First-principles data

Task: estimate the HSE06+D3 result for CSe2 (space group P42/mnm, tetragonal) (+1.5% shear strain between [110] and [001]).
Answer: calculated band gap 3.26 eV

Q: What does LDA give for Sb3Al2P3As2 (space group R3m, rhombohedral)?
A: The calculated band gap is 0.00 eV.

Task: estimate the DD-RSH-CAM result for C8H24In2N2 (space group P21/c, monoclinic).
Answer: calculated band gap 7.62 eV

Task: estimate the PBEsol result for FrKAlAgCl6 (space group F-43m, cubic).
Answer: E_f -1.53 eV per atom

Task: estimate the HSE06 result for Mn3Ir4Ga (space group Pmmm).
Answer: calculated band gap 0.00 eV

When C5H12O4 (I-4) is measured, the volume is 7.49 Å³/atom (15 K, diffraction).
Q: What does SevenNet-l3i5+D3(BJ) (machine-learned potential) give for C5H12O4 (space group I-4, tetragonal)?
A: The average volume per atom is 7.2 Å³/atom.

Task: estimate the rSCAN result for MgHgTe2 (space group Pmn21) (+1.5% uniaxial strain along [010]).
Answer: hole eff. mass (directional harmonic avg.) 0.233 m_e, E_strain 0.896 meV/atom and uniaxial stress (tension positive) 0.553 GPa

In experiments on BiNbO4 (P-1), the optical gap is 3.36 eV (at an unstated temperature, by diffuse reflectance, on a polycrystal).
Q: What does r2SCANh give for BiNbO4 (space group I41/a) (on the lattice of BiVO4)?
A: The calculated smallest valence-to-conduction band gap at the same k-point is 4.059 eV.

Q: What does PBEsol give for perovskite SrBiO3?
A: The E_onset (α = 10 μm⁻¹) is 1.090 eV, the power reflection coefficient at 589 nm is 13.48 %, the refractive index n (λ = 589 nm) is 2.113, the 589 nm extinction coefficient is 0.281, the refractive index n (λ = 193 nm) is 1.794 and the 193 nm extinction coefficient is 1.468.

Q: What does r²SCAN give for wurtzite-derived Zn2PN3 (remark: doubtful)?
A: The E_f is -0.59 eV per atom.

Task: estimate the BLYP+D3 result for CuAg2PCl6 (space group R3, rhombohedral) (remark: doubtful: it includes the strain energy of another functional's geometry).
Answer: E_f -0.66 eV per atom

Q: What does PET-OMat-S (machine-learned potential) give for intermetallic ZrIr7 (space group Fm-3m, cubic)?
A: The average volume per atom is 15.1 Å³/atom.

Task: estimate the r²SCAN result for the sodium lutetium rhodium antimonide NaLuRhSb (space group P-42m, tetragonal).
Answer: E_f -0.50 eV per atom

Q: What does PBEsol give for Nb2W2CN2 (space group P1, triclinic)?
A: The average volume per atom is 11.4 Å³/atom.

When CaIn2O4 (orthorhombic, Pnma) is measured, the band gap is 3.88 eV (powder, diffuse reflectance).
Task: estimate the HSE06+D3(BJ) result for the calcium indium oxide CaIn2O4 (space group I4/mmm, tetragonal).
Answer: calculated smallest valence-to-conduction band gap at the same k-point 2.273 eV

Task: estimate the HSE06 result for the lanthanum indium tin germanide La6In2SnGe (space group F222, orthorhombic).
Answer: E_f -0.65 eV per atom

Q: What does LDA give for the calcium tin sulfide CaSn2S3 (space group I4/mmm, tetragonal) (remark: doubtful: the gap is so narrow that the bands may be inverted)?
A: The electron effective mass m* is 0.10 m_e.

Q: What does MACE-MPA-0 (machine-learned potential) give for GaNbO4 (space group C2/m) (+4.5% biaxial strain in the (001) plane, other dimensions held)?
A: The E_strain is 52.43 meV/atom and the direction-averaged in-plane stress σip (positive for tension) is 12.45 GPa.

Q: What does r²SCAN give for Sb4SSe5 (space group C2/m, monoclinic)?
A: The smallest first-neighbour distance of selenium is 2.559 angstrom and the d_max from Se to its first coordination shell is 3.587 angstrom.

Task: estimate the LDA result for BeHg3S4 (space group P-43m).
Answer: calculated smallest valence-to-conduction band gap at the same k-point 0.521 eV

Q: What does vdW-DF-cx give for Cd2GeTe4 (space group I-42m, tetragonal)?
A: The calculated band gap is 1.06 eV.

Task: estimate the PBEsol result for intermetallic PtCu6Al7 (space group P2/m, monoclinic).
Answer: lowest zone-center optical phonon frequency (negative if imaginary) 76.82 cm-1

Task: estimate the HSE06 result for Ag4CuCl5 (space group R3m) (+0.8% biaxial strain in the (0001) plane).
Answer: calculated smallest valence-to-conduction band gap at the same k-point 2.079 eV, E_strain 0.239 meV/atom and direction-averaged in-plane stress σip (positive for tension) 0.232 GPa

Task: estimate the r²SCAN result for intermetallic VCu8 (space group I4/mmm, tetragonal) (+4.5% uniaxial strain along [001]) (remark: not the ground state).
Answer: mean density of states in a window of roughly ±0.2 eV centred on EF 0.399 states/eV per atom, spin polarisation near the Fermi level 21.82 %, max. atomic spin moment ms 2.091 μ_B, E_strain 7.103 meV/atom and uniaxial stress (tension positive) 4.667 GPa

Q: What does LAK give for Ga3Sc5N7P (space group P3m1, trigonal)?
A: The electron effective mass m* is 0.27 m_e.

Q: What does r2SCAN+D3(BJ)-ATM give for the yttrium germanide YGe3 (space group Cmcm, orthorhombic) (at 6 GPa)?
A: The average volume per atom is 19.2 Å³/atom.

Q: What does r²SCAN give for intermetallic FeCo4Ni8 (space group C2/m, monoclinic) (at 8 GPa)?
A: The spin polarisation near the Fermi level is -67.38 % and the max. atomic spin moment ms is 2.975 μ_B.

Task: estimate the PET-MAD-S 1.6 (machine-learned potential) result for InAlTe2 (space group I4/mcm) (started as I4/mcm).
Answer: average volume per atom 31.4 Å³/atom

Q: What does HSE06 give for SrMg2Sb2O8 (space group R-3) (+1.5% biaxial strain in the (0001) plane)?
A: The cell parameter a is 5.254 angstrom, the c-axis lattice parameter is 22.42 angstrom, the density ρ is 4.719 g/cc, the average nearest-neighbor distance ⟨dNN⟩ is 1.998 angstrom, the smallest first-neighbour distance of oxygen is 1.849 angstrom and the d_max from O to its first coordination shell is 2.095 angstrom.

Q: What does HSE06 give for the magnesium beryllium zinc sulfide MgBeZn4S6 (space group Cm, monoclinic) (+2% uniaxial strain along [100], other dimensions held)?
A: The electron effective mass m* is 0.24 m_e.

Task: estimate the r2SCAN+D3(BJ) result for PdO2F5 (space group P1) (-1.2% uniaxial strain along [001]).
Answer: average volume per atom 12.2 Å³/atom

In experiments on unstrained SiO2 (C2/c), the volume is 12.67 Å³/atom (298 K, diffraction).
Q: What does non-SCC DFTB (tight binding) give for moganite (SiO2) (+1.5% uniaxial strain along [100])?
A: The average volume per atom is 12.8 Å³/atom.